{"compound": "Hf4CN", "space_group": "Cmmm", "method": "SevenNet-0 (machine-learned potential)", "mean atomic volume [Å³ per atom]": 16}
{"compound": "Mg₂AgLa", "space_group": "Fm3̄m", "method": "GGA-PBEsol", "mean atomic volume [Å³ per atom]": 23}
{"compound": "ordered Na₀.₅Li₀.₅Ta₀.₅Nb₀.₅O₃", "space_group": "R3", "method": "GGA-PBEsol", "mean atomic volume [Å³ per atom]": 12}
{"compound": "SnSi2Ge3", "space_group": "P3m1", "method": "PET-OMAD-S (machine-learned potential)", "mean atomic volume [Å³ per atom]": 24}
{"compound": "CdZnSSe", "space_group": "R3m", "method": "MACE-MPA-0 (machine-learned potential)", "mean atomic volume [Å³ per atom]": 25}
{"compound": "WSSe", "space_group": "P3m1", "method": "PBE+D3(BJ)", "mean atomic volume [Å³ per atom]": 19}
{"compound": "4H-SnSe₂", "method": "RPBE+D3", "mean atomic volume [Å³ per atom]": 27, "lab value": "SnSe2 (P-3m1): volume 25.73 Å³/atom (diffraction)"}
{"compound": "AlAg", "space_group": "R-3m", "method": "SevenNet-0 (machine-learned potential)", "mean atomic volume [Å³ per atom]": 17}
{"compound": "AgCu", "space_group": "C2/m", "method": "EAM (force field)", "mean atomic volume [Å³ per atom]": 15}
{"compound": "HfMoSi", "space_group": "Pnma", "method": "GGA-PBEsol", "mean atomic volume [Å³ per atom]": 16}
{"compound": "Sr2AlNbO6", "space_group": "P4/mmm", "method": "GGA-PBEsol", "mean atomic volume [Å³ per atom]": 12}
{"compound": "ordered Hf₀.₅Zr₀.₅C", "space_group": "R3̄m", "method": "GGA-PBEsol", "mean atomic volume [Å³ per atom]": 12}